| Compound | Symmetry | Functional | V/N [Å3/atom] | expt. |
|---|---|---|---|---|
| Cu3SeS | #40 | r2SCAN | 20.5 | - |
| Mg2Pt3Zn | Cmmm | r2SCAN | 15.0 | - |
| SnPdIrSc | #216 | r2SCAN | 17.1 | - |
| KZnMoF6 | Imma | r2SCAN+U | 16.7 | - |
| LuCuGa2 | Cmcm | r2SCAN | 16.8 | - |
| GaPtO2 | #166 | r2SCAN | 11.2 | - |
| La2P4O13 | #15 | r2SCAN | 14.5 | - |
| Y4AsSe3 | #221 | r2SCAN | 24.0 | - |
| La3Pd2PtIn3 | P-62m | r2SCAN | 24.2 | - |
| In3Au5 | #65 | r2SCAN | 19.3 | - |
| Pt4FeSr2Ge3 | #115 | r2SCAN | 19.4 | - |
| SrPt3P | Cmcm | r2SCAN | 18.4 | - |
| KPu2Br5 | Immm | r2SCAN+rVV10 | 30.2 | - |
| Mn2W | #194 | r2SCAN | 13.2 | - |
| Ca6AsN2Br3 | C2/m | r2SCAN | 22.9 | - |
| Fr2LaAgBr6 | Fm-3m | r2SCAN+rVV10 | 37.4 | - |
| IrSr | #194 | r2SCAN+rVV10 | 32.9 | - |
| Tm6TeO12 | #148 | r2SCAN | 12.9 | - |
| Sn2Ni2Sr2N | #12 | r2SCAN | 21.6 | - |
| SnY4SbN | #63 | r2SCAN+rVV10 | 24.6 | - |
| NpCuPb2O8 | #12 | r2SCAN | 13.7 | - |
| AuRbH2 | #140 | r2SCAN | 19.5 | - |
| Pb3O2Br2 | Pnma | r2SCAN+rVV10 | 25.1 | volume = 25.20 Å³/atom (diffraction) |
| BaCuCmTe3 | #63 | r2SCAN+rVV10 | 31.6 | - |
| Ir5Ta4Mg | #123 | r2SCAN | 15.7 | - |
| Ti2Fe2Ni2GaAl | P-4m2 | r2SCAN | 12.5 | - |
| V4As2N | #55 | r2SCAN | 13.0 | - |
| Np2Au3Al4Si2 | Cmmm | r2SCAN | 19.5 | - |
| TiNaRb2Cl6 | #71 | r2SCAN+U+rVV10 | 26.4 | - |
| LaPt2Ge2 | P21/c | r2SCAN | 19.5 | - |
| In5Sr4Ba | #123 | r2SCAN | 34.8 | - |
| GaZn2Rh3 | #164 | r2SCAN | 13.3 | - |